Sr2Cu (I4/mmm) / GGA-PBEsol (remark: doubtful) / density of states within about 0.2 eV of the Fermi level: 0.962 states/eV per atom / mean Fermi velocity: 3.936 10⁵ m/s
Ag$_{2}$GaAl$_{2}$ (P$\bar{3}$m1), constrained to the Pd$_{2}$GaAl$_{2}$ lattice / optB88-vdW / density of states within about 0.2 eV of the Fermi level: 0.325 states/eV per atom
Ba2LaS3 (P-3m1) / LDA (VWN) / density of states within about 0.2 eV of the Fermi level: 0.356 states/eV per atom
Zr$_{2}$AgZn$_{6}$ (P6/mmm) / SCAN / density of states within about 0.2 eV of the Fermi level: 0.556 states/eV per atom
MnFeSi$_{8}$ (Cmmm) / HSE12s (remark: doubtful: the cell isn't fully relaxed) / density of states within about 0.2 eV of the Fermi level: 0.156 states/eV per atom / spin polarisation near the Fermi level: -12.27 % / largest spin moment on one atom: 2.391 μB
SrAgIn (Imm2), -2.25% (001) biaxial strain / HSE06 hybrid DFT / density of states within about 0.2 eV of the Fermi level: 0.492 states/eV per atom / energy relative to the unstrained cell: 6.239 meV/atom / mean in-plane stress, positive in tension: -1.426 GPa
Sr2MgAl (R3m), on the lattice of Sr2MgZn / r²SCAN+SOC / density of states within about 0.2 eV of the Fermi level: 0.926 states/eV per atom / mean Fermi velocity: 3.611 10⁵ m/s
YPdRhGe$_{2}$ (I$\bar{4}$m2) / MS-B86bl / density of states within about 0.2 eV of the Fermi level: 0.657 states/eV per atom
hcp Co (P6$_{3}$/mmc), [1$\bar{1}$00], [0001] shear strain component = +4.5% / LDA (VWN) / density of states within about 0.2 eV of the Fermi level: 0.900 states/eV per atom / mean Fermi velocity: 3.347 10⁵ m/s / spin polarisation near the Fermi level: -57.10 % / largest spin moment on one atom: 1.590 μB; vs expt.: unstrained Co (P63/mmc): ordered moment 1.71 μB (powder, for Co)
CaZnSn (C2/m) / WC / density of states within about 0.2 eV of the Fermi level: 0.367 states/eV per atom
Sc$_{2}$C (P$\bar{3}$m1) / MS-PBEl / density of states within about 0.2 eV of the Fermi level: 0.784 states/eV per atom / mean Fermi velocity: 2.167 10⁵ m/s
InGaSbN (P4/nmm) / DFT-LDA / density of states within about 0.2 eV of the Fermi level: 0.245 states/eV per atom
Ga$_{3}$BN$_{2}$P$_{2}$ (P3m1), constrained to the Al$_{3}$BN$_{2}$P$_{2}$ lattice / r²SCAN+D3(BJ) / density of states within about 0.2 eV of the Fermi level: 0.044 states/eV per atom
PdNi$_{2}$Ge$_{4}$ (R$\bar{3}$m), +3% (0001) biaxial strain / vdW-DF-C09 / density of states within about 0.2 eV of the Fermi level: 0.363 states/eV per atom
δ′-NbN / HISS / density of states within about 0.2 eV of the Fermi level: 0.113 states/eV per atom
Rh$_{2}$ZnAl (Fm$\bar{3}$m), uniaxial strain ε = +2% along [001] / r2SCAN meta-GGA / density of states within about 0.2 eV of the Fermi level: 0.268 states/eV per atom / mean Fermi velocity: 8.058 10⁵ m/s / energy relative to the unstrained cell: 3.656 meV/atom / uniaxial stress, positive in tension: 4.370 GPa
Y$_{2}$ZrCu$_{3}$ (P$\bar{3}$m1) / DFT-LDA / density of states within about 0.2 eV of the Fermi level: 1.148 states/eV per atom
ZrVCu (Imma) / BEEF-vdW / density of states within about 0.2 eV of the Fermi level: 1.564 states/eV per atom
W$_{2}$Ru$_{3}$Ag$_{3}$ (Amm2) / optB86b-vdW / density of states within about 0.2 eV of the Fermi level: 0.621 states/eV per atom
W3Ir5 (Amm2), on the lattice of V3Ir5 / MS2 / density of states within about 0.2 eV of the Fermi level: 0.513 states/eV per atom
TaTi$_{4}$CN$_{4}$ (P3m1) / AM05 (remark: doubtful: the run may have ended in a false, metastable or unconverged electronic or spin state) / density of states within about 0.2 eV of the Fermi level: 0.837 states/eV per atom / spin polarisation near the Fermi level: 5.41 % / largest spin moment on one atom: 0.126 μB
BaMgCu$_{2}$ (R$\bar{3}$m), constrained to the BaMgAu$_{2}$ lattice / r²SCAN+rVV10+SOC / density of states within about 0.2 eV of the Fermi level: 0.543 states/eV per atom / mean Fermi velocity: 5.599 10⁵ m/s
ReFe$_{4}$ (I4/mmm) / SCAN / density of states within about 0.2 eV of the Fermi level: 0.482 states/eV per atom / spin polarisation near the Fermi level: 0.53 % / largest spin moment on one atom: 2.655 μB
NbZrAg (I4mm) / optB88-vdW / density of states within about 0.2 eV of the Fermi level: 0.911 states/eV per atom / mean Fermi velocity: 3.571 10⁵ m/s